Calculated properties

We ran HSE06 hybrid DFT on a slab cut parallel to the (110) plane of ScPdSb (around 9 Å in thickness, indices relative to the ordered structure's axes, outermost Sb exchanged for Ta) (remark: doubtful: this k-mesh is coarse for a metal) and found that its work function is 3.90 eV.
When AgInSTe (R3m) is calculated with PBE+D3, the electronic density of states near the Fermi level (within about 0.4 eV) is 0.352 states/eV per atom.
When a two-dimensional crystal of BN (No. 187) (N = 3 layers) is calculated with DFT-LDA, the m$_e$* is 0.52 m0.
When a (11-20)-oriented MgCdZn$_2$O$_4$ surface (No. 156) (5.0 Å thick) is calculated with DFT (PBEsol), the ionisation energy is 5.70 eV.
When wurtzite InP (P63mc) is calculated with HSE06@PBE, the calculated band gap is 1.57 eV. When InP (P63mc) is measured, the band gap is 1.42 eV (nanostructure, 300 K, photoluminescence).
We ran r2SCAN meta-GGA on Al$_2$PAs (No. 26) and found that its formation energy is -0.68 eV atom⁻¹.
We ran DFT-LDA on hcp Ti and found that its a-axis length is 2.861 Å, its lattice constant c is 4.527 Å, its mass per unit volume is 4.954 g/cm3, its mean nearest-neighbour distance is 2.802 Å and its minimum atomic pair distance r$_{min}$ is 2.802 Å. In the lab, it shows a = 2.95, c = 4.69 Å (hcp, 298 K) and a density of 4.54 g/cm³ (hexagonal).
When a (100)-oriented RuIr$_2$Si$_6$ surface (No. 139) (3.9 Å thick) is calculated with DFT (PBEsol), the electronic density of states near the Fermi level (within about 0.2 eV) is 0.517 states/eV per atom.
We ran rev-vdW-DF2 on an As substitutional on S (next to 3 Ta) in TaMoS$_4$ (No. 187) (substitution level 1/16) and found that its a-axis length is 3.239 Å, its lattice constant c is 12.37 Å, its average bond length at the dopant site (3 nearest neighbors) is 2.647 Å and its volume change per atom is 0.483 %.
We ran DFT (PBEsol) on Hg$_4$ZnSeTe$_4$ (No. 160) and found that its V/N is 32.0 Å³/atom.
When a (010)-oriented TaNbAsP surface (No. 44) (3.4 Å thick) is calculated with r2SCAN meta-GGA, the ionisation energy is 5.01 eV.
When Ga2AlP2As (P3m1) is calculated with HSE06 hybrid DFT, the calculated largest gap near E$_F$ is 2.007 eV and the calculated HOMO-LUMO gap is 2.007 eV.